Formula, Symmetry, Case, Theory, Remark, Result, observed
6H-SiC, P63mc, started as P63mc, GGA-PBEsol, "doubtful: the k-mesh, or the interpolation on it, may be too coarse", "lattice thermal conductivity at room temperature, averaged over x, y and z 363.0 W m-1 K-1; c-axis lattice thermal conductivity at room temperature 265.2 W m-1 K-1; κl,avg (300 K, no isotope scattering) 408.8 W m-1 K-1", "thermal conductivity = 4.9 W/(cm K), or 490 W/(m K) (6H, 293 K, doping 1e17 cm-3), thermal conductivity = 273 W/(m K) (6H, single crystal, along c, 300 K, semi-insulating)"
antifluorite Be₂C, -, pressure: 10 GPa, PET-OMAD-S (machine-learned potential), -, "lattice thermal conductivity at room temperature, averaged over x, y and z 135.8 W m-1 K-1; κl,avg (300 K, no isotope scattering) 138.1 W m-1 K-1", "Be2C (cubic, Fm-3m) at ambient pressure: thermal conductivity = 21 W/(m K) (293 K)"
marcasite-type FeSe₂, -, -, PET-MAD-S 1.6 (machine-learned potential), -, "lattice thermal conductivity at room temperature, averaged over x, y and z 27.35 W m-1 K-1; κl,avg (300 K, no isotope scattering) 32.54 W m-1 K-1", "thermal conductivity = 7.96 W/(m K) (polycrystal, 99.7% dense, 300 K, less the electrons' part, laser flash)"
wurtzite MgSe, P6₃mc, -, PET-OMat-S (machine-learned potential), -, "lattice thermal conductivity at room temperature, averaged over x, y and z 18.91 W m-1 K-1; κL (⊥ c, 300 K) 18.06 W m-1 K-1; c-axis lattice thermal conductivity at room temperature 20.61 W m-1 K-1; κl,avg (300 K, no isotope scattering) 20.34 W m-1 K-1", -
YBi₂O₄Cl, P4/mmm, -, PET-MAD-S 1.6 (machine-learned potential), -, "lattice thermal conductivity at room temperature, averaged over x, y and z 6.335 W m-1 K-1; κL (⊥ c, 300 K) 8.994 W m-1 K-1; c-axis lattice thermal conductivity at room temperature 1.018 W m-1 K-1; κl,avg (300 K, no isotope scattering) 6.359 W m-1 K-1", -
Li2O, Fm-3m, -, GGA-PBEsol, doubtful, "lattice thermal conductivity at room temperature, averaged over x, y and z 21.27 W m-1 K-1; κl,avg (300 K, no isotope scattering) 21.99 W m-1 K-1", -
NaCl-type BaSe, -, -1% uniaxial strain parallel to [111], PET-OMat-S (machine-learned potential), -, "lattice thermal conductivity at room temperature, averaged over x, y and z 6.701 W m-1 K-1; κL (⊥ c, 300 K) 6.686 W m-1 K-1; c-axis lattice thermal conductivity at room temperature 6.731 W m-1 K-1; κl,avg (300 K, no isotope scattering) 6.839 W m-1 K-1", -
zinc-blende GaAs, -, [110]–[001] shear strain: +2.25%, PET-OMat-S+D3(BJ) (machine-learned potential), -, "lattice thermal conductivity at room temperature, averaged over x, y and z 35.38 W m-1 K-1; κl,avg (300 K, no isotope scattering) 36.10 W m-1 K-1", unstrained GaAs (F-43m): thermal conductivity = 46 W/(m K) (typical value)
zircon-type HfSiO₄, -, -, PET-MAD-S 1.6+D3(BJ) (machine-learned potential), -, "lattice thermal conductivity at room temperature, averaged over x, y and z 21.25 W m-1 K-1; κL (⊥ c, 300 K) 18.86 W m-1 K-1; c-axis lattice thermal conductivity at room temperature 26.01 W m-1 K-1; κl,avg (300 K, no isotope scattering) 21.42 W m-1 K-1", "thermal conductivity = 11 W/(m K) (polycrystal, 295 K), thermal conductivity = 13.3 W/(m K) (polycrystal, 97.6% dense, 303 K, laser flash and hot disk)"
Al₂AsP, P4̄m2, "(3,3) superlattice", PET-OMAD-S (machine-learned potential), -, "lattice thermal conductivity at room temperature, averaged over x, y and z 33.73 W m-1 K-1; κL (⊥ c, 300 K) 39.06 W m-1 K-1; c-axis lattice thermal conductivity at room temperature 23.06 W m-1 K-1; κl,avg (300 K, no isotope scattering) 33.73 W m-1 K-1", -
B1 ZnO, -, -, GGA-PBEsol, -, "lattice thermal conductivity at room temperature, averaged over x, y and z 9.639 W m-1 K-1; κl,avg (300 K, no isotope scattering) 9.766 W m-1 K-1", "ZnO (wurtzite, P63mc): thermal conductivity = 0.54 W/(cm K) (300 K)"
AlBP₂, P4̄m2, pressure: 5 GPa, PET-OMAD-S (machine-learned potential), -, "lattice thermal conductivity at room temperature, averaged over x, y and z 99.83 W m-1 K-1; κL (⊥ c, 300 K) 108.5 W m-1 K-1; c-axis lattice thermal conductivity at room temperature 82.46 W m-1 K-1; κl,avg (300 K, no isotope scattering) 101.2 W m-1 K-1", -